AlGaAu2Sr (I-4m2, no. 119) by r2SCAN+rVV10 => density of states within about 0.2 eV of the Fermi level 0.459 states/eV per atom
PtCo2CrN (P4/mmm, no. 123) by DFT (LDA) (remark: doubtful) => formation energy -0.26 eV per atom
C6H8O4 (P1, no. 1) by r2SCAN+D3(BJ) => lattice constant c 8.130 Å, density 1.536 g/cm³, mean distance to the nearest neighbour 1.094 Å, shortest distance from O to its first shell of neighbours 0.975 Å, longest distance from O to its first shell of neighbours 1.440 Å [expt.: a = 4.558, b = 4.747, c = 8.15 Å (293 K, X-ray diffraction, on the paper's own axes)]
Al2GaInCu4S8 (Amm2, no. 38), uniaxial [100] strain of +2% by DFT (r2SCAN) => hole mass (harmonic mean over directions) 0.607 m_e, energy relative to the unstrained cell 2.335 meV/atom, uniaxial stress, positive in tension 2.045 GPa
CuAg7 (R-3m, no. 166), -3% equibiaxial strain in (0001), other strain components zero by N12 => density of states within about 0.2 eV of the Fermi level 0.255 states/eV per atom
WSe2 (P-6m2), at 8 GPa by DFT (LDA) => calculated smallest direct gap 1.743 eV [expt.: WSe2 (P63/mmc): smallest direct gap 1.69 eV (as the energy of the A exciton, extrapolated to 0 K, by reflectance contrast spectroscopy, on a flake 20 nm thick)]
C4H5BrN2O (P-1) by rVV10 (remark: doubtful) => mean electron effective mass 4.12 electron masses
Ru7Co3 (C2/m, no. 12), keeping the Co3Ni7 lattice by DFT (r2SCAN) => density of states within about 0.2 eV of the Fermi level 0.773 states/eV per atom
AlLaS3 (R-3c, no. 167), uniaxial [1-100] strain of +3% by hybrid DFT (HSE06) => lattice constant a 6.873 Å, lattice constant c 15.40 Å, density 4.239 g/cm³, mean distance to the nearest neighbour 2.470 Å, shortest distance from S to its first shell of neighbours 2.358 Å, longest distance from S to its first shell of neighbours 2.447 Å
Mg5Zr3 (I4/mmm) by DFT (r2SCAN) => volume 22.1 Å³ per atom
Ba2SnGeO6 (P4/mmm), +1.2% biaxial strain in the (001) plane by MACE-MPA-0 (machine-learned potential) => volume 13.9 Å³ per atom
IrAsO2F6 (Cmmm) by rev-vdW-DF2 => net magnetic moment 0.20 μB per atom
Ni2GeS4 (Fd-3m, no. 227) by DFT (r2SCAN) => density 4.530 g/cm³, mean distance to the nearest neighbour 2.327 Å, lattice constant a 9.772 Å, mean distance from the S site to its first shell of neighbours 2.327 Å
C40 TaSi2 (P6422), +1.5% biaxial strain in the (0001) plane, other dimensions held by SCAN => density of states within about 0.2 eV of the Fermi level 0.331 states/eV per atom
AlGa4In2As7 (R3m, no. 160) by DFT (r2SCAN) => formation energy -0.44 eV per atom
Y3NbO7 (Pnma) by hybrid DFT (HSE06) => calculated smallest direct gap 4.525 eV